crystal & space group & system & functional & remark & result & measured \\
\hline
SnIn9Au5 & Cm, #8 & - & DFT (PBEsol) & - & cell length a 8.061 Å; b lattice parameter 4.639 Å; unit-cell parameter c 19.02 Å & - \\
Cr23C6 & Fm-3m, #225 & magnesium at the chromium position (Mg_Cr) (4-fold site), on 1 of 23 sublattice sites & DFT (r2SCAN) & - & cell length a 10.55 Å; ⟨d⟩ from the doped site to its 4 NNs 2.684 Å; relative change in volume per atom 1.960 % & - \\
SrCu4As2 & P42/mnm & - & DFT (r2SCAN) & - & cell length a 7.633 Å; unit-cell parameter c 3.923 Å & - \\
In2ZnTi & P4/mmm, #123 & copper at the zinc position (Cu_Zn), on 1 of 8 sublattice sites & DFT (r2SCAN) & - & cell length a 4.239 Å; unit-cell parameter c 4.106 Å; ⟨d⟩ from the doped site to its 12 NNs 2.946 Å; relative change in volume per atom -0.542 % & - \\
SnSi5C6 & R3, #146 & - & DFT (r2SCAN) & - & cell length a 5.466 Å; unit-cell parameter c 15.53 Å & - \\
TiSi & - & (010) thin film, thickness: approx. 8 Å & DFT (PBEsol) & - & cell length a 3.625 Å; b lattice parameter 3.794 Å; mean NN distance 2.625 Å; distance between the outermost atomic planes 6.129 Å & - \\
InRu2Ta & P4/mmm, #123 & tin at the indium position (Sn_In), on 1 of 8 sublattice sites & DFT (r2SCAN) & - & cell length a 3.189 Å; unit-cell parameter c 6.327 Å; ⟨d⟩ from the doped site to its 14 NNs 2.964 Å; relative change in volume per atom 0.021 % & - \\
ordered MoS1.25Se0.75 & P3m1, #156 & antimony at the sulfur position (Sb_S) (site 1 of 5), 20% Sb doping & r2SCAN+D3(BJ) & - & cell length a 3.216 Å; unit-cell parameter c 26.05 Å; ⟨d⟩ from the doped site to its 3 NNs 2.864 Å; relative change in volume per atom 3.459 % & - \\
MnCaCsCl6 & C2, #5 & oxygen at the chlorine position (O_Cl) (site 1 of 3), on 1 of 18 sublattice sites & DFT (r2SCAN) & - & cell length a 6.770 Å; b lattice parameter 11.27 Å; unit-cell parameter c 7.588 Å; average distance from the dopant site to its nearest neighbor 1.692 Å; relative change in volume per atom -4.048 % & - \\
InK6Te4Cl & P6_3mc, #186 & antimony at the tellurium position (Sb_Te) (4-fold site), on 1 of 8 sublattice sites & DFT (r2SCAN) & - & cell length a 11.41 Å; unit-cell parameter c 8.096 Å; average distance from the dopant site to its nearest neighbor 2.789 Å; relative change in volume per atom 0.760 % & - \\
TiAl3 & I4/mmm & - & DFT (r2SCAN) & - & cell length a 3.852 Å; unit-cell parameter c 33.58 Å & - \\
Pd2CaGeSi & I4mm, #107 & aluminum at the silicon position (Al_Si), on 1 of 5 sublattice sites & DFT (r2SCAN) & - & cell length a 4.244 Å; unit-cell parameter c 10.09 Å; ⟨d⟩ from the doped site to its 5 NNs 2.494 Å; relative change in volume per atom 0.887 % & - \\
Sn2Ge3C & Cm, #8 & - & DFT (r2SCAN) & - & cell length a 13.20 Å; b lattice parameter 11.86 Å; unit-cell parameter c 11.28 Å & - \\
Mg3Cd2Zn3S8 & Pm & Ga substituting for Mg (site 3 of 3), 1 in 6 & DFT (r2SCAN) & - & cell length a 6.888 Å; b lattice parameter 3.970 Å; unit-cell parameter c 13.01 Å; ⟨d⟩ from the doped site to its 4 NNs 2.448 Å; relative change in volume per atom 0.384 % & - \\
NbCo4Cu & F-43m & - & DFT (r2SCAN) & - & cell length a 6.631 Å & - \\
Ga2In4Te3Se3 & Cm, #8 & - & r2SCAN+D3(BJ) & - & cell length a 20.79 Å; b lattice parameter 4.082 Å; unit-cell parameter c 9.747 Å & - \\
Pt2FeV & Pmmn, #59 & - & DFT (PBEsol) & doubtful & cell length a 4.297 Å; b lattice parameter 5.338 Å; unit-cell parameter c 4.689 Å; ρ_calc 15.35 g cm⁻³; mean NN distance 2.625 Å; minimum distance between any two atoms 2.622 Å & - \\
ZnHg2CdS4 & R3m, #160 & - & DFT (r2SCAN) & - & cell length a 4.079 Å; unit-cell parameter c 40.38 Å & - \\
AlLa & Cmcm, #63 & tin at the aluminum position (Sn_Al) (10-fold site), on 1 of 16 sublattice sites & DFT (r2SCAN) & - & cell length a 9.486 Å; b lattice parameter 7.815 Å; unit-cell parameter c 5.785 Å; ⟨d⟩ from the doped site to its 2 NNs 2.880 Å; relative change in volume per atom 0.851 % & - \\
HfIn2 & P4/mmm & - & DFT (r2SCAN) & - & cell length a 3.111 Å; unit-cell parameter c 7.280 Å & - \\
MgLa2Cu4Si3 & P-4m2 & In substituting for Mg, 1 in 4 & DFT (r2SCAN) & - & cell length a 4.191 Å; unit-cell parameter c 10.18 Å; ⟨d⟩ from the doped site to its 4 NNs 2.547 Å; relative change in volume per atom 0.455 % & - \\
ordered HgSe0.5Te0.5 & P-4m2, #115 & - & DFT (r2SCAN) & - & cell length a 4.529 Å; unit-cell parameter c 12.65 Å & - \\
YCuO3 & Pnma & - & DFT (r2SCAN) & - & cell length a 6.213 Å; b lattice parameter 6.965 Å; unit-cell parameter c 5.197 Å & - \\
Pt4Rh7Ru & P-3m1, #164 & aluminum at the platinum position (Al_Pt) (site 1 of 2), 6.25% Al doping & DFT (r2SCAN) & - & cell length a 2.715 Å; unit-cell parameter c 26.68 Å; ⟨d⟩ from the doped site to its 12 NNs 2.709 Å; relative change in volume per atom -0.326 % & - \\
AlY & Cmcm, #63 & - & DFT (PBEsol) & - & cell length a 3.720 Å; b lattice parameter 11.57 Å; unit-cell parameter c 4.425 Å; ρ_calc 4.041 g cm⁻³; mean NN distance 2.885 Å; minimum distance between any two atoms 2.709 Å & a = 3.884, b = 11.522, c = 4.385 Å (on the paper's own axes), density = 3.921 g/cm³ (X-ray density) \\
SnPt3SeS7 & Cm, #8 & - & r2SCAN+D3(BJ) & - & cell length a 22.51 Å; b lattice parameter 3.594 Å; unit-cell parameter c 6.212 Å & - \\
In2ScYN4 & Cmmm, #65 & phosphorus at the nitrogen position (P_N) (next to 4 In, 1 Sc and 1 Y), on 1 of 16 sublattice sites & DFT (r2SCAN) & - & cell length a 6.675 Å; b lattice parameter 9.624 Å; unit-cell parameter c 3.335 Å; ⟨d⟩ from the doped site to its 6 NNs 2.543 Å; relative change in volume per atom 4.231 % & - \\
YGe & Pnma & Sb substituting for Ge, 1 in 16 & DFT (r2SCAN) & - & cell length a 7.973 Å; b lattice parameter 3.974 Å; unit-cell parameter c 5.807 Å; ⟨d⟩ from the doped site to its 9 NNs 3.055 Å; relative change in volume per atom 1.319 % & - \\
delafossite YCuO2 & R-3m & Li substituting for Cu, 1 in 13 & DFT (r2SCAN) & - & cell length a 3.527 Å; unit-cell parameter c 17.03 Å; ⟨d⟩ from the doped site to its 2 NNs 1.812 Å; relative change in volume per atom -0.102 % & - \\
PtIr2Sc4 & R-3m, #166 & - & DFT (r2SCAN) & - & cell length a 4.544 Å; unit-cell parameter c 22.19 Å & - \\
pyrochlore-type In2Si2O7 & - & copper at the silicon position (Cu_Si), on 1 of 8 sublattice sites & DFT (r2SCAN) & - & cell length a 9.477 Å; ⟨d⟩ from the doped site to its 6 NNs 1.926 Å; relative change in volume per atom 1.428 % & - \\
Al3U & Pm-3m, #221 & - & DFT (PBEsol) & not the ground state & cell length a 4.217 Å & a = 4.29 Å (AuCu3 type, given as U-U distance) \\